DFT results

Ga₃AlAs₃Sb in Cm, -0.8% uniaxial strain along [001]
functional: DFT-r2SCAN
average electron effective mass: 0.08 m_0

Mg₂Co₃Ni₃C₂ in P4mm
functional: DFT (LDA)
remark: doubtful: it includes the strain energy of another functional's geometry
ΔE relative to the Pmmm configuration: 4.677 meV/atom

WReSe₄, two-dimensional structure, +2.4% biaxial strain in its plane
functional: DFT-r2SCAN
DOS within ~0.2 eV of E_F: 0.314 states/eV per atom
total energy per atom referenced to zero strain: 15.08 meV/atom
mean in-plane stress (σ_xx + σ_yy)/2 (negative in compression): 3.064 N/m

La in Im3̄m
functional: DFT-r2SCAN
density: 6.014 g/cm³
mean NN distance: 3.680 Å
a-axis lattice constant: 4.249 Å
average nearest-neighbor distance at the 8-coordinate La site: 3.680 Å
observed: density 5970 kg/m³ (γ, bcc, high-temperature phase, stable above 868 C), a = 4.26 Å (γ (bcc), above 865 °C)

Cu2PI in P-6m2
functional: PBE+D3(BJ)
DOS within ~0.4 eV of E_F: 0.388 states/eV per atom

ZrSi₃O₈ in P2/m
functional: DFT (LDA)
calculated min. direct gap: 1.223 eV

In₃GaTe₂S₂ in P3m1, +0.75% biaxial strain in the (0001) plane
functional: optB88-vdW
total energy per atom referenced to zero strain: 0.784 meV/atom
average in-plane stress (tensile positive): 0.550 GPa

RuPtO₄ in Cmmm
functional: DFT-PBEsol
atomic volume: 10.6 A^3/atom

W₃ReFe₈ in P3m1
functional: SevenNet-0 (machine-learned potential)
ΔE_f: -0.16 eV/atom

NaYO₂ in I4₁/amd
functional: DFT-PBE
remark: doubtful
softest optical mode frequency at q = 0 (negative if unstable): 69.23 cm-1

WMoTe4, sheet, +0.8% biaxial strain in its plane
functional: PW91
remark: doubtful: the k-points may have missed a band edge, or a crossing of bands
CBM depth below vacuum: 3.90 eV

BaSrTiZrO6 in F-43m, -2.4% biaxial strain in the (001) plane
functional: DFT-r2SCAN
calculated min. direct gap: 2.862 eV

VSnSe₄ in P3̄m1
functional: rev-vdW-DF2
remark: doubtful: it includes the strain energy of another functional's geometry
ΔE_f: -0.44 eV/atom

SnGe6C in Pm
functional: LAK
DOS within ~0.2 eV of E_F: 0.154 states/eV per atom

CdPb3Te4 in Pm-3m, +0.8% biaxial strain in the (001) plane
functional: DFT-PBEsol
atomic volume: 32.3 A^3/atom

NaNO₂ in Imm2
functional: CHGNet 0.3.0 (machine-learned potential)
remark: doubtful: it relaxed to a cell whose proportions differ from the given one's by over 8%; without LO-TO splitting
highest phonon wavenumber at q = 0 (without LO–TO splitting): 1275 cm-1
observed: highest zone-centre phonon 1327 cm⁻¹ (powder, Raman)

WTi₃Si₂Ge₂ in Pm
functional: MACE-MPA-0 (machine-learned potential)
remark: doubtful: it relaxed to a cell whose proportions differ from the given one's by over 8%
ΔE_f: -0.32 eV/atom

Nb₂CoNi in Pmmm, on the lattice of Mo2CoNi
functional: DFT-PBE
DOS within ~0.2 eV of E_F: 0.931 states/eV per atom
average band velocity magnitude at E_F: 4.013 10⁵ m/s

Pd2InSb in Pmma
functional: DFT-PBEsol
DOS within ~0.2 eV of E_F: 0.457 states/eV per atom

ordered Sn₀.₃Ge₀.₇ in R3m
functional: GFN1-xTB (tight binding)
Hill-averaged shear modulus G_H: 24.11 GPa
E_VRH: 64.34 GPa
elastic modulus C11: 95.81 GPa
elastic modulus C12: 50.61 GPa
elastic modulus C13: 44.75 GPa
elastic modulus C33: 111.8 GPa

HfMoN₂ in P6̄m2, +1% biaxial strain in the (0001) plane
functional: PET-MAD-S 1.6 (machine-learned potential)
atomic volume: 10.8 A^3/atom

CuSe in P4₂/mmc
functional: BLYP
DOS within ~0.2 eV of E_F: 0.344 states/eV per atom
average band velocity magnitude at E_F: 7.466 10⁵ m/s

ordered Ta₀.₄Nb₀.₆C in P6̄m2
functional: optB86b-vdW
DOS within ~0.2 eV of E_F: 0.800 states/eV per atom

K₂Na₂H₄SeS₃ in Cm, +4.5% shear strain between [100] and [010]
functional: DFT (LDA)
hole conductivity effective mass (directional harmonic mean): 0.867 m_0